{"compound": "Fe7Ni3", "space_group": "C2/m", "measured": "Fe0.7Ni0.3 (alloy): saturation moment per atom 2.272 μB (2 K, mean moment, mainly bcc with minor fcc before annealing)", "method": "HISS", "net magnetic moment [μB/atom]": 2.25}
{"compound": "CrAlF6 (chromium aluminum fluoride)", "space_group": "P4/mmm", "system": "P4/mmm order with 33% unlike pairs", "method": "DFT-r2SCAN", "net magnetic moment [μB/atom]": 0.38}
{"compound": "Mn2Ga5", "space_group": "P4/mbm", "system": "at 12 GPa", "measured": "Mn2Ga5 (P4/mbm) at ambient pressure: saturation moment per atom 0.3871 μB (magnetisation measurement)", "method": "DFT-PBEsol", "net magnetic moment [μB/atom]": 0.51}
{"compound": "PuZn2", "space_group": "Fd-3m", "method": "DFT-PBEsol", "net magnetic moment [μB/atom]": 1.80}
{"compound": "FePdS2 (iron palladium sulfide)", "space_group": "P-6m2", "system": "on the lattice of VPdS2", "method": "PBEsol+SOC", "net magnetic moment [μB/atom]": 0.49}
{"compound": "Co3Ge (cobalt germanide)", "space_group": "P6_3/mmc", "method": "vdW-DF-cx", "net magnetic moment [μB/atom]": 0.78}
{"compound": "Pt4CoNi intermetallic", "space_group": "P4/nmm", "system": "+3% shear strain between [110] and [001]", "method": "DFT-r2SCAN", "net magnetic moment [μB/atom]": 0.73}
{"compound": "Tm2PdPtSb2 (thulium palladium platinum antimonide)", "space_group": "P-4m2", "method": "DFT-PBEsol", "net magnetic moment [μB/atom]": 0.53}
{"compound": "TmMn2Ge2", "space_group": "I4/mmm", "system": "-3% biaxial strain in the (110) plane", "method": "rMS-RPBEl", "net magnetic moment [μB/atom]": 1.16}
{"compound": "Fe2Ga intermetallic", "space_group": "P-3m1", "method": "LDA+SOC", "net magnetic moment [μB/atom]": 1.45}
{"compound": "FeCo4Ni2 intermetallic", "space_group": "R3m", "system": "-1% biaxial strain in the (0001) plane", "method": "DFT-PBEsol", "net magnetic moment [μB/atom]": 1.42}
{"compound": "PuRuB4", "space_group": "Cmmm", "method": "DFT (LDA)", "remark": "not the ground state", "net magnetic moment [μB/atom]": 0.73}